| Formula | Symmetry | System | Theory | Remark | Result | observed |
|---|---|---|---|---|---|---|
| NbAg5Sn2 | Pmm2, no. 25 | - | MACE-MPA-0 (machine-learned potential) | - | lowest ω_opt(Γ) (< 0 if imaginary) 35.23 cm-1 | - |
| BaO2 | Cmmm, no. 65 | - | GGA-PBEsol | - | atomic volume 16.4 Å3/atom | BaO2 (I4/mmm): volume 16.52 Å³/atom (diffraction) |
| SnGeC14 | P-4m2, no. 115 | - | GGA-PBE | - | electron effective mass m* 0.42 mₑ | - |
| LaScSb2O6 | R3m, no. 160 | - | r2SCAN+rVV10 | doubtful: it includes the strain energy of another functional's geometry | heat of formation -2.58 eV atom⁻¹ | - |
| Ru2CoSn | Pm-3m, no. 221 | - | SevenNet-l3i5 (machine-learned potential) | - | atomic volume 14.6 Å3/atom | - |
| Sn2Si3CGe4 | Imm2 | +2% biaxial strain in the (001) plane, other dimensions held | GGA-PBEsol | - | DOS near EF (about ±0.2 eV) 0.112 states/eV per atom; elastic strain energy 8.982 meV per atom; average in-plane normal stress (+ tensile, − compressive) 3.330 GPa | - |
| Mn2Co4InAl | R-3m, no. 166 | - | MACE-MPA-0 (machine-learned potential) | - | atomic volume 12.6 Å3/atom | - |
| La2FeAlO6 | P4/mmm | - | PET-OMat-S (machine-learned potential) | - | lowest ω_opt(Γ) (< 0 if imaginary) 73.51 cm-1 | - |
| MgZnO2 | P-3m1, no. 164 | uniaxial [11-20] strain of +2.4% | r2SCAN+D3(BJ)-ATM | - | calculated direct gap Eg,dir 2.562 eV | MgZnO2 (alloy, P63mc): band gap 4.5 eV (film) |
| C54-TiSi2 | - | at 6 GPa | MS2 | - | calculated Eg 0.00 eV | TiSi2 (Fddd) at ambient pressure: band gap 0 eV (a metal, no gap) |
| InGa2AlO6 | Cm | +3% uniaxial strain along [010], other dimensions held | LDA | doubtful | directionally averaged hole effective mass (harmonic mean) 0.883 mₑ | - |
| TiWGe2Si2 | C2, no. 5 | - | MACE-MPA-0 (machine-learned potential) | - | bulk modulus B0 175 GPa | - |